DFT results

compound & symmetry & case & method & remark & result & experiment \\
\hline
MoAgCl6 & R-3 & +1% uniaxial strain along [1-100] & GGA-PBEsol & - & DOS near E$_F$ (about ±0.2 eV) 0.562 states/eV per atom; spin polarization near the Fermi level 97.06 %; largest on-site spin moment 0.742 μ_B; ΔE vs. the undeformed cell 0.216 meV per atom; σ (uniaxial, tension positive) 0.274 GPa & - \\
YPt$_2$Sb (yttrium platinum antimonide) & #194 & - & MS0 & - & DOS near E$_F$ (about ±0.2 eV) 0.653 states/eV per atom & - \\
PbCdTe$_2$ (lead cadmium telluride) & #38 & - & SCAN & - & DOS near E$_F$ (about ±0.2 eV) 0.148 states/eV per atom & - \\
CaPdS$_2$O & #63 & on the lattice of SrPdS2O & rVV10 & - & DOS near E$_F$ (about ±0.2 eV) 0.459 states/eV per atom & - \\
Y$_3$CoTe (yttrium cobalt telluride) & #11 & +1.5% shear strain between [010] and [100] & HSE & doubtful: the cells may differ in a second way, such as a distortion that only some of them made, so their differences needn't come from the stated change & DOS near E$_F$ (about ±0.2 eV) 0.385 states/eV per atom; ΔE vs. the undeformed cell -1.862 meV per atom; shear stress σ$_s$ 0.050 GPa & - \\
UPSe & #129 & - & WC & - & DOS near E$_F$ (about ±0.2 eV) 1.899 states/eV per atom; spin polarization near the Fermi level 79.47 %; largest on-site spin moment 1.835 μ_B & ordered moment 1.35 μB (for U, 4 K, neutron powder diffraction) \\
ScTiPd6 & P4/mmm & - & vdW-DF2 & doubtful & DOS near E$_F$ (about ±0.2 eV) 0.435 states/eV per atom & - \\
Ca3LaS4 & Cmmm & - & GGA-PBEsol & - & DOS near E$_F$ (about ±0.2 eV) 0.240 states/eV per atom & - \\
intermetallic Ti$_2$Co$_3$Mg$_2$ & #160 & - & GGA-PBEsol & - & DOS near E$_F$ (about ±0.2 eV) 1.082 states/eV per atom; spin polarization near the Fermi level -21.06 %; largest on-site spin moment 1.275 μ_B & - \\
Ca3CuN2O & P4/mmm & +1% uniaxial strain along [001] & r²SCAN+D3(BJ) & - & DOS near E$_F$ (about ±0.2 eV) 0.532 states/eV per atom; ΔE vs. the undeformed cell 1.027 meV per atom; σ (uniaxial, tension positive) 2.223 GPa & - \\
CaLaY$_2$Te$_4$ (calcium lanthanum yttrium telluride) & #10 & +1.6% uniaxial strain along [001] & BEEF-vdW & - & DOS near E$_F$ (about ±0.2 eV) 0.606 states/eV per atom; ΔE vs. the undeformed cell 1.038 meV per atom; σ (uniaxial, tension positive) 0.622 GPa & - \\
Sr$_2$RhCdN (strontium rhodium cadmium nitride) & #123 & +2% uniaxial strain along [001], other dimensions held & MN15-L & - & DOS near E$_F$ (about ±0.2 eV) 0.434 states/eV per atom & - \\
PdTe5 & C2/m & +2% biaxial strain in the (001) plane, other dimensions held & rSCAN & - & DOS near E$_F$ (about ±0.2 eV) 0.124 states/eV per atom & - \\
intermetallic TiNbRu$_2$Co$_2$ & #44 & +2.25% biaxial strain in the (010) plane, other dimensions held & GGA-PBEsol & - & DOS near E$_F$ (about ±0.2 eV) 1.283 states/eV per atom; ΔE vs. the undeformed cell 22.67 meV per atom; mean in-plane stress (negative in compression) 11.28 GPa & - \\
Sc$_2$HfNiCu$_2$Al$_3$ & #38 & +3.6% biaxial strain in the (001) plane & GGA-PBEsol & - & DOS near E$_F$ (about ±0.2 eV) 0.677 states/eV per atom; ΔE vs. the undeformed cell 22.50 meV per atom; mean in-plane stress (negative in compression) 5.994 GPa & - \\
intermetallic CrMoIr$_2$ & #10 & on the lattice of CrFeIr2 & LDA (VWN) & - & DOS near E$_F$ (about ±0.2 eV) 0.698 states/eV per atom & - \\
intermetallic BaSn$_5$ & #191 & - & HSE & doubtful & DOS near E$_F$ (about ±0.2 eV) 0.355 states/eV per atom & - \\
L12 PtCu$_3$ & - & -1.5% uniaxial strain along [110] & LDA (VWN) & - & DOS near E$_F$ (about ±0.2 eV) 0.472 states/eV per atom & - \\
ordered Hf$_{0.5}$Ti$_{0.5}$SeTe & #164 & - & rev-vdW-DF2 & doubtful & DOS near E$_F$ (about ±0.2 eV) 0.488 states/eV per atom & - \\
In$_3$S$_4$ (indium sulfide) & #215 & - & GGA-PBEsol & - & DOS near E$_F$ (about ±0.2 eV) 0.328 states/eV per atom; Voigt–Reuss–Hill shear modulus 2.57 GPa; Young's modulus E in the Hill approximation 7.50 GPa; total-energy difference E − E_Fd-3m 73.18 meV per atom; ν$_H$ 0.456; longitudinal sound velocity v$_l$ (polycrystalline) 2.766 km s⁻¹ & - \\
ordered ScP$_{0.5}$As$_{0.5}$ & #166 & - & rev-vdW-DF2 & - & DOS near E$_F$ (about ±0.2 eV) 0.135 states/eV per atom & - \\
mitrofanovite Pt$_3$Te$_4$ & - & at 1 GPa & r²SCAN & - & DOS near E$_F$ (about ±0.2 eV) 0.308 states/eV per atom & - \\
intermetallic Pd$_4$NiCuSn$_2$ & #47 & - & HSE & - & DOS near E$_F$ (about ±0.2 eV) 0.299 states/eV per atom & - \\
Sc4RhAu2Ga & R-3m & - & WC & - & DOS near E$_F$ (about ±0.2 eV) 0.666 states/eV per atom & - \\